{"formula": "trigonal Lu₂AuAlSe₅", "sg": "P3m1", "xc": "DFT (PBEsol)", "theoretical band gap [eV]": 0.00}
{"formula": "trigonal InAlN₂", "sg": "P3m1", "xc": "DFT (LDA)", "theoretical band gap [eV]": 0.72, "measured": "Al0.5In0.5N (alloy, wurtzite, P63mc): optical gap 2.56 eV (film, sputtered on sapphire, degenerate n-type 10^20-10^21 cm-3, Burstein-Moss shifted)"}
{"formula": "tetragonal BaGeBr₄", "sg": "P4/nmm", "xc": "rev-vdW-DF2", "formation energy [eV per atom]": -1.60}
{"formula": "tetragonal Ni₂Cu", "sg": "I4/mmm", "case": "+2% biaxial strain in the (001) plane", "xc": "DFT (PBE)", "magnetic moment [μB per atom]": 0.31}
{"formula": "ScGeSbTe4", "case": "sheet", "xc": "DFT (PBEsol)", "mean in-plane Young's modulus of the sheet [N/m]": 83.44}
{"formula": "trigonal TiVNbN₃", "sg": "P3m1", "xc": "PET-OMat-S (machine-learned potential)", "elastic constant C44 [GPa]": 162.2, "Poisson's ratio (Hill average)": 0.304, "longitudinal speed of sound in a polycrystal [km/s]": 8.139, "transverse speed of sound in a polycrystal [km/s]": 4.322, "elastic Debye temperature [K]": 671.8}
{"formula": "β-HGaO₂", "case": "+1% biaxial strain in the (001) plane", "xc": "HSE06@PBE", "theoretical band gap [eV]": 4.89, "measured": "HGaO2 (Pnma): band gap 4.9 eV (nanostructure, UV-vis absorption)"}
{"formula": "rhombohedral In₃GaAs₄", "sg": "R3m", "xc": "PET-OMAD-S (machine-learned potential)", "volume [Å³ per atom]": 26.9}
{"formula": "Co3NiSi8", "sg": "C2/m", "case": "-0.5% biaxial strain in the (001) plane", "xc": "DFT (PBEsol)", "lattice constant a [Å]": 12.44, "lattice constant b [Å]": 3.743, "lattice constant c [Å]": 6.542, "density [g/cm³]": 5.092, "mean distance to the nearest neighbour [Å]": 2.290, "shortest distance from Ni to its first shell of neighbours [Å]": 2.318}
{"formula": "VAsO5", "sg": "Pmn21", "case": "-2.25% biaxial strain in the (001) plane", "xc": "PBE+D3(BJ)", "energy relative to the unstrained cell [meV/atom]": 2.981, "mean in-plane stress, positive in tension [GPa]": -1.398}
{"formula": "orthorhombic Pt₂GeSi", "sg": "Pmc2₁", "case": "-1.5% biaxial strain in the (001) plane", "xc": "DFT (r2SCAN)", "density of states within about 0.2 eV of the Fermi level [states/eV per atom]": 0.229, "energy relative to the unstrained cell [meV/atom]": 5.952, "mean in-plane stress, positive in tension [GPa]": -3.981}
{"formula": "monoclinic CdZn₂SeTe₂", "sg": "Cm", "case": "on the lattice of CdZn2STe2", "xc": "hybrid DFT (HSE06)", "theoretical band gap [eV]": 1.81}
{"formula": "tetragonal Bi₂O₂Se", "sg": "I4/mmm", "case": "-0.8% biaxial strain in the (001) plane", "xc": "DFT (PBEsol)", "energy relative to the unstrained cell [meV/atom]": 1.699, "mean in-plane stress, positive in tension [GPa]": -1.709}
{"formula": "cubic Na₃GaF₆", "sg": "Fm-3m", "case": "on the lattice of Na3InF6", "xc": "DFT (r2SCAN)", "electron effective mass [electron masses]": 0.57}
{"formula": "tetragonal ZrO₂", "sg": "P4₂/nmc", "case": "at 5 GPa", "xc": "DFT (PBEsol)", "electron effective mass [electron masses]": 0.73}
{"formula": "YScO3", "sg": "Imma", "xc": "DFT (r2SCAN)", "energy relative to the R-3c structure [meV/atom]": -28.66}